Computed values

DFT (r2SCAN) predicts that Be$_4$FeLu [P$\bar{6}$m2, No. 187] (spin-restricted) has a ΔE$_f$ of -0.01 eV per atom. r²SCAN+rVV10 gives FeCu$_2$I$_4$ [I$\bar{4}$2m, No. 121] a ρ of 5.39 g cm⁻³ and an atomization energy per atom of 2.94 eV per atom. r²SCAN+rVV10 predicts that kyawthuite (BiSbO4) [C2/c] (remark: without LO-TO splitting) has a highest Γ-point phonon frequency of 776 cm-1. As measured, it has a highest zone-centre phonon of 783 cm⁻¹ (powder, Raman). DFT (r2SCAN) gives LuTa3B8 [P6/mmm] a mean atomic volume of 9.4 Å^3/atom.